According to hybrid DFT (HSE06), a sheet of MnBi2Te4 (-0.8% biaxial strain in its plane) has a highest spin moment of any atom of 4.423 Bohr magnetons.

At the DFT (r2SCAN) level, TlVO2 [P212121, no. 19] shows a highest spin moment of any atom of 1.850 Bohr magnetons.

At the DFT (r2SCAN) level, Sr3Cr2MoO9 [P63/mmc, no. 194] shows a highest spin moment of any atom of 2.690 Bohr magnetons.

At the PBE+U level, SrFeBO4 [Ccc2] shows a highest spin moment of any atom of 4.180 Bohr magnetons.

According to DFT-PBE, manganese aluminate spinel [Fd-3m, no. 227] has a highest spin moment of any atom of 4.254 Bohr magnetons. In experiments on it, the ordered moment is 3.7 μB (spinel, for Mn, neutron diffraction).

At the DFT (r2SCAN) level, MnTaF7 [P21/m, no. 11] shows a highest spin moment of any atom of 4.650 Bohr magnetons.

At the DFT (r2SCAN) level, Ca2NiWO6 [I4/m, no. 87] (cell parameters taken from Sr2NiWO6) shows a highest spin moment of any atom of 1.692 Bohr magnetons. Experiment gives unstrained Ca2NiWO6 (P21/c) an ordered moment of 1.94 μB (for Ni, 10 K, neutron powder diffraction).

According to PBE+U, EuNi9Ge4 [I4/mcm, no. 140] has a highest spin moment of any atom of 6.690 Bohr magnetons.

According to DFT (r2SCAN), BaCoAlF7 [C2/c, no. 15] has a highest spin moment of any atom of 2.750 Bohr magnetons.

According to DFT (LDA), La2BiFeO6 [R-3, no. 148] has a highest spin moment of any atom of 4.036 Bohr magnetons.

According to HSEsol, Sr3Fe2O5 [Immm, no. 71] ((001) in-plane biaxial strain of -0.5%) has a highest spin moment of any atom of 3.346 Bohr magnetons. Measurements on unstrained Sr3Fe2O5 (Immm) find an ordered moment of 2.76 μB (for Fe, 1.4 K, neutron powder diffraction).

At the DFT (r2SCAN) level, Ag6Cr2MnF18 [P-3m1] shows a highest spin moment of any atom of 2.860 Bohr magnetons.

According to LDA (VWN), Mn2OS [R-3m] (spins alternating (10-11) planes) has a highest spin moment of any atom of 3.847 Bohr magnetons.

According to revPBE, ZrNbTi2O8 [C222] has a highest spin moment of any atom of 0.201 Bohr magnetons.

At the rSCAN level, ordered MnSe0.5Te0.5 [P2/m, no. 10] (-1.5% strain applied along the [001] axis) shows a highest spin moment of any atom of 4.259 Bohr magnetons.

At the DFT (r2SCAN) level, Mg3CoSi2O8 [Imma, no. 74] shows a highest spin moment of any atom of 2.680 Bohr magnetons.

At the AM05 level, MgCuO3 [R-3] shows a highest spin moment of any atom of 0.363 Bohr magnetons.

According to PBE+U, Na2Li6MnO6 [P63cm, no. 185] has a highest spin moment of any atom of 2.880 Bohr magnetons.

According to DFT-PBE, manganese phosphorus triselenide [C2/m, no. 12] has a highest spin moment of any atom of 4.494 Bohr magnetons. Experimentally, MnPSe3 (R-3) has an ordered moment of 4.74 μB (for Mn, 4.2 K, neutron powder diffraction).

According to LDA+U, Rb3CrH6 [I4/mmm] has a highest spin moment of any atom of 2.800 Bohr magnetons.

According to RPBE, Ba2LaRuO6 [R-3, no. 148] (at 5 GPa) has a highest spin moment of any atom of 1.929 Bohr magnetons. As measured, Ba2LaRuO6 (P-1) at ambient pressure has an ordered moment of 1.96 μB (powder, for Ru, neutron diffraction).

According to optB86b-vdW+U, KNaCr2Se4 [C2/m, no. 12] (antiferromagnetic order between adjacent (100) planes) has a highest spin moment of any atom of 3.356 Bohr magnetons.

According to DFT (r2SCAN), ScCoBO4 [Pmc21, no. 26] has a highest spin moment of any atom of 2.700 Bohr magnetons.

At the vdW-DF-cx level, LuVHg [Fmm2, no. 42] ((010) in-plane biaxial strain of -2%) shows a highest spin moment of any atom of 2.661 Bohr magnetons.

According to DFT (r2SCAN), Lu3CoO6 [Cmc21] has a highest spin moment of any atom of 2.930 Bohr magnetons.

According to DFT-PBEsol, Li12ReMoN8 [P-4m2, no. 115] (remark: doubtful) has a highest spin moment of any atom of 0.511 Bohr magnetons.

According to DFT-PBE, Ti2Rh5Cu2Al5 [P4mm] (remark: doubtful) has a highest spin moment of any atom of 0.238 Bohr magnetons.

At the WC level, GeNi2O4 [Fd-3m, no. 227] shows a highest spin moment of any atom of 1.568 Bohr magnetons. Measurements on GeNi2O4 (Fd-3m) find an ordered moment of 2.2 μB (spinel, for Ni, neutron diffraction).

According to DFT (r2SCAN), MgNiTi2O6 [R3, no. 146] ((0001) in-plane biaxial strain of +2%) has a highest spin moment of any atom of 1.621 Bohr magnetons.

According to LDA+U, HFeO2 [P-1, no. 2] (at 6 GPa) has a highest spin moment of any atom of 4.093 Bohr magnetons. When HFeO2 (α (goethite), Pnma) at ambient pressure is measured, the ordered moment is 4 μB (for Fe).

At the r2SCAN+D3(BJ) level, VHfZrNbO8 [I-4, no. 82] (at 4.5 GPa) shows a highest spin moment of any atom of 1.486 Bohr magnetons.

According to PBE+rVV10L, CdCl2-type CoCl2 [R-3m] (-0.8% uniaxial strain along [11-20]) has a highest spin moment of any atom of 2.521 Bohr magnetons. When unstrained CoCl2 (rhombohedral, R-3m) is measured, the ordered moment is 3.1 μB (for Co, neutron diffraction).